DFT results

Pb3SnS4 (space group P4/mmm) was studied in vdW-DF3-opt1, where its computed band gap equals 0.00 eV. Within PET-OMat-S (machine-learned potential), Li2MgBr2Cl2 (space group Cmmm) is found to have a polycrystalline shear modulus in the Voigt-Reuss-Hill approximation of 10.55 GPa, an E$_{VRH}$ of 27.40 GPa, an ω$_{max}$(Γ) of the simulation cell of 336.2 cm⁻¹, a Li$_2$MgBr$_4$–Li$_2$MgCl$_4$ mixing energy (Cmmm endmembers as reference) of 8.688 meV/atom, a polycrystalline Poisson's ratio ν (Hill average) of 0.298 and a longitudinal wave speed c$_L$ in a polycrystal of 3.563 km s⁻¹. Within r²SCAN, monoclinic Ca$_2$AgInS$_4$ (space group Cm, monoclinic) is found to have a computed band gap of 0.94 eV. trigonal VMoN$_2$ (space group P$\bar{3}$m1, trigonal) was studied in HSE, where its computed band gap equals 0.00 eV. orthorhombic KTe (space group Pbam, orthorhombic) was studied in GGA-PBEsol, where its Debye temperature (elastic) equals 163.9 K. Within DD-RSH-CAM, AgCNS (space group C2/c) (+3% shear strain between [010] and [100]) is found to have a computed E$_g$^dir of 4.830 eV. BaSn2 (space group Imma) was studied in LDA, where its atomic volume equals 31.7 Å³ per atom. When BaSn2 (P-3m1) is measured, the volume is 34.65 Å³/atom (293 K, diffraction). triclinic Mo$_8$CrW (space group P$\bar{1}$, triclinic) was studied in HSE, where its D(E) averaged from about 0.4 eV below to about 0.4 eV above E$_F$ equals 0.480 states/eV per atom and its ω$_{max}$(Γ) of the simulation cell equals 283.7 cm⁻¹. orthorhombic Hg$_4$Se$_3$S (space group Amm2, orthorhombic) (at a pressure of 2 GPa) was studied in LDA, where its computed band gap equals 0.00 eV. hexagonal KIrTe$_2$ (space group P6$_3$/mmc, hexagonal) was studied in vdW-DF3-opt2, where its m$_e$* equals 0.24 m_e. Within PET-MAD-S 1.6 (machine-learned potential), trigonal CdZn$_5$S$_4$Te$_2$ (space group P3m1, trigonal) is found to have a polycrystalline shear modulus in the Voigt-Reuss-Hill approximation of 25.32 GPa, an E$_{VRH}$ of 66.63 GPa, a C11 of 95.31 GPa, a C12 of 42.97 GPa, a C13 of 36.44 GPa and a C33 of 121.7 GPa. rhombohedral FrIrF$_6$ (space group R$\bar{3}$, rhombohedral) was studied in BEEF-vdW, where its atomic volume equals 20.2 Å³ per atom. Hf2ZrRuN4 (space group P4mm) was studied in PET-OMat-S (machine-learned potential), where its polycrystalline shear modulus in the Voigt-Reuss-Hill approximation equals 125.4 GPa, its E$_{VRH}$ equals 320.9 GPa, its C11 equals 405.6 GPa, its C12 equals 190.3 GPa, its C13 equals 142.0 GPa and its C33 equals 420.9 GPa. Within MACE-MPA-0 (machine-learned potential), tetragonal Y$_2$LuCrO (space group P4/mmm, tetragonal) (at a pressure of 15 GPa) (remark: without LO-TO splitting) is found to have a top zone-centre optical mode of 453 cm⁻¹. Hf2Ti2CN3 (space group Pmmm) was studied in PET-MAD-S 1.6 (machine-learned potential), where its formation energy per atom equals -1.76 eV per atom. Within HISS, monoclinic CaCoS$_2$O$_8$ (space group C2/m, monoclinic) (remark: without LO-TO splitting) is found to have a top zone-centre optical mode of 1311 cm⁻¹. tetragonal Li$_4$Rh$_4$PbSi$_3$ (space group I4mm, tetragonal) was studied in OFR2 (remark: doubtful: it includes the strain energy of another functional's geometry), where its formation energy per atom equals -0.54 eV per atom. tetragonal HfGe$_5$N$_8$ (space group I$\bar{4}$, tetragonal) was studied in HSE06+BSE, where its refractive index at 589 nm including excitonic effects equals 2.427. trigonal Zr$_3$S$_2$Se$_2$Te$_2$ (space group P3m1, trigonal) was studied in vdW-DF3-opt1, where its formation energy per atom equals -1.33 eV per atom. Within PET-OMAD-S (machine-learned potential), monoclinic Ti$_6$C$_3$N$_2$ (space group C2/m, monoclinic) is found to have a formation energy per atom of -1.36 eV per atom. Within GGA-PBEsol, monoclinic Al$_4$NPAs$_2$ (space group Pm, monoclinic) is found to have a Debye temperature (elastic) of 457.2 K. Ga4BSb5 (space group I-4) was studied in r²SCAN, where its computed E$_g$^dir equals 0.749 eV. orthorhombic Ca$_2$PdO$_4$ (space group Cmmm, orthorhombic) was studied in GGA-PBEsol, where its formation energy per atom equals -2.03 eV per atom. Within r²SCAN, tetragonal Al$_2$PSb (space group P$\bar{4}$m2, tetragonal) (+1% isotropic strain within the (110) plane) is found to have a (110) out-of-plane strain of -0.958 %.